1. C15 LaNi2 [Fd-3m], (311) surface, no spin: r2SCAN meta-GGA surface energy σ 1.04 J m⁻²
2. Y2TeO6 [P212121, #19]: HSE06 hybrid DFT computed bandgap energy 5.26 eV
3. CaF2 [Fm-3m, #225]: r2SCAN+rVV10 enthalpy of formation -4.30 eV per atom; vs observed: formation enthalpy -1228 kJ/mol (fluorite, 298.15 K)
4. TmYBi2 [P-3m1], (10-10) surface: r2SCAN meta-GGA r2SCAN-calculated hydrogen adsorption energy ΔE_H -0.38 eV, r2SCAN Ead(CO) -0.93 eV, r²SCAN adsorption energy difference ΔE_H − ΔE_CO 0.55 eV
5. NaSr3Fe8As8 [C2/m, #12]: r2SCAN meta-GGA magnetization M 0.00 Bohr magnetons per atom
6. BaY2AlO4N [I4/mcm, #140]: PBE0 enthalpy of formation -2.79 eV per atom
7. YHfN2 [P4/mmm, #123]: r2SCAN meta-GGA ρ_calc 9.49 g/cm^3, energy above the convex hull of competing phases 108 meV atom⁻¹, energy of cohesion 6.89 eV per atom, total density of states (TDOS) at EF 0.20 per eV per atom
8. YBiSc2S6 [R3, #146]: HSE06 hybrid DFT computed bandgap energy 2.55 eV
9. HfTiCu [P63/mmc, #194]: r2SCAN meta-GGA magnetization M 0.49 Bohr magnetons per atom
10. GaSbO4 [P21/c, #14]: r2SCAN+rVV10 enthalpy of formation -1.87 eV per atom
11. ScMo26 [Im-3m, #229]: r2SCAN meta-GGA ρ_calc 9.91 g/cm^3, energy above the convex hull of competing phases -4 meV atom⁻¹, energy of cohesion 5.58 eV per atom, total density of states (TDOS) at EF 0.46 per eV per atom
12. ZrTa2PbC2 [P-3m1]: r2SCAN meta-GGA average volume per atom 16.1 Å³/atom
13. GaOF [I-42d], no spin: r2SCAN+rVV10 average volume per atom 10.7 Å³/atom
14. Ba3Zn2(BO3)3F [Pnma]: HSE06 hybrid DFT computed bandgap energy 5.27 eV
15. Cs2MgSiS4 [P2/c, #13]: a hybrid's calculation of manganese's light (HSE06 ΔSCF on r2SCAN+U's structure, scaled to measurement) Mn²⁺ emission energy 1.65 eV
16. LiLu2CuSe4 [R3m, #160]: r2SCAN+rVV10 magnetization M 0.00 Bohr magnetons per atom